According to GGA-PBE, Cd1 Mg2 O3 (Cm) has an average volume per atom of 13.7 Å³ per atom.

At the GGA-PBEsol level, Ga3 In5 N8 (Cmm2) shows an average volume per atom of 13.8 Å³ per atom.

According to PET-OMat-S (machine-learned potential), CrW (Cmmm) has an average volume per atom of 14.1 Å³ per atom.

Experimentally, SrNbO3 (Pnma) at ambient pressure has a volume of 13.07 Å³/atom (diffraction). According to GGA-PBEsol, tetragonal perovskite SrNbO3 (I4/mcm) (at 2.5 GPa) has an average volume per atom of 12.7 Å³ per atom.